RbCO2N4 (C2/c): calculated and measured properties

Volume: experiment: 13.92 Å³/atom (153 K, diffraction) | calculated: r2SCAN+rVV10 13.56 Å³/atom; DFT (r2SCAN) 14.22 Å³/atom; hybrid DFT (HSE06) 15.15 Å³/atom